formula, space group, case, theory, remark, result, experimental value
KSnAs, "P6₃mc, hexagonal", -, HSEsol, -, calculated minimum direct band gap 0.816 eV, -
AlSnN₂Br, "I4̄m2, tetragonal", -, DFT (PBEsol), -, electron band mass 0.07 m0, -
Sn₂GeTeSe₅, -, two-dimensional crystal, DFT (PBEsol), -, N(E) within ~0.4 eV of EF 0.238 states/eV per atom; mixing enthalpy ΔH_mix with respect to Sn₂GeSe₆ and Sn₂GeTe₆ in the same 2D structure 10.71 meV per atom, -
bcc Fe, Im-3m, "(001) surface, 18.5 Å film", DFT (PBEsol), doubtful: it includes the strain energy of another functional's geometry, γ_surf 3.03 J/m2, "Fe (bcc, Im-3m): mean surface energy = 2.1 J/m²"
Pd₅Au₃, "I4/mmm, tetragonal", -, SevenNet-l3i5 (machine-learned potential), -, bulk modulus 157 GPa, -
Zn4SeS3, P-43m, "neutral S vacancy, 32-atom cell, from the pure elements", DFT (r2SCAN), -, defect formation enthalpy ΔHf 4.25 eV, -
M'-YTaO4, P2/c, "neutral Y vacancy, 24-atom cell", DFT (r2SCAN), -, total spin moment ms of the cell 3 μ_B; maximum local spin moment 0.515 μ_B, -
Ru₂NiCu, "R3̄m, rhombohedral", "(112̄0) facet, 6.5 Å film", DFT (PBEsol), -, average nearest-neighbour interatomic distance 2.468 angstrom; separation of the film's two opposite outermost atomic planes 5.035 angstrom; smallest interatomic separation 2.427 angstrom, -
Ag6AsNO8, P23, -, PBE+D3, doubtful, N(E) within ~0.4 eV of EF 0.094 states/eV per atom, -
In3AlGa2N6, P31m, "(10-10) surface, 15.2 Å film", DFT (r2SCAN), doubtful: it includes the strain energy of another functional's geometry, γ_surf 1.33 J/m2, -
SnGe₃Si₂N₈, "Pm, monoclinic", "carbon on the nitrogen site (C_N) (site 1 of 8), 6.25% C", DFT (r2SCAN), -, lattice constant a 7.972 angstrom; cell parameter along the b axis 3.069 angstrom; lattice constant c 8.145 angstrom; average distance from the dopant site to its 3 nearest neighbors 1.939 angstrom; volumetric strain based on volume per atom 1.095 %, -
Pb₃CdS₄, "R3̄m, rhombohedral", "(112̄0) facet, 10.2 Å film", DFT (PBEsol), -, γ_surf 0.45 J/m2, -
PdTaNbSe6, Cm, "sheet, 1 layer", PBE+D3(BJ), -, average nearest-neighbour interatomic distance 2.533 angstrom; distance between the outermost atomic planes 3.948 angstrom; lattice constant a 3.350 angstrom; cell parameter along the b axis 18.80 angstrom, -
pyrite FeS2, Pa-3, "(001) surface, 5.3 Å film", DFT-LDA, doubtful, ionization energy 5.13 eV, -
LuZrSb, I4/mmm, -, PET-OMat-S (machine-learned potential), -, cell volume per atom 24.4 Å^3/atom, -
NaAlSi, "P4/nmm, tetragonal", -, DFT (r2SCAN), -, lattice constant a 4.109 angstrom; lattice constant c 7.315 angstrom, "a = 4.122, c = 7.363 Å (anti-PbFCl type, tetragonal, XRD)"
CuGaSSe, "Cc, monoclinic", "neutral sulfur on the selenium site (S_Se), under +0.75% of biaxial strain in the (001) plane ({001} on the underlying tetragonal axes), 32-atom cell", WC, -, calculated maximum gap around the Fermi energy 0.237 eV; calculated E_gap (HOMO-LUMO) 0.237 eV, "undoped CuGaSSe (I-42d): optical gap = 1.92 eV (temperature not clearly stated, probably 77 K, absorption)"
Pt₆GeGaSi, "P6̄, hexagonal", -, optB88-vdW, -, calculated band-gap energy 0.00 eV, -
Sc₂O₂Se, "I4/mmm, tetragonal", -, rev-vdW-DF2, -, cell volume per atom 14.7 Å^3/atom, -
K₃Ag, "Pm3̄m, cubic", -, DFT (PBE), -, calculated band-gap energy 0.00 eV, -
AgCuAs₂S₂, "Pmn2₁, orthorhombic", "(1 0 0) facet, 3.8 Å film", PET-OMat-S (machine-learned potential), -, γ_surf 0.25 J/m2, -
ScAl4GaN6, Cm, -, PET-OMAD-S (machine-learned potential), -, bulk modulus 237 GPa, -
W4S5Se3, Cm, "sheet, 2 layers", HSE06@PBE, -, calculated band-gap energy 1.69 eV, -
monoclinic GaAlO₃, "C2/m, monoclinic", -, DFT (PBE), -, calculated minimum direct band gap 3.509 eV, "GaAlO3 (alloy, R-3c): band gap = 6.45 eV (film, XPS energy-loss onset)"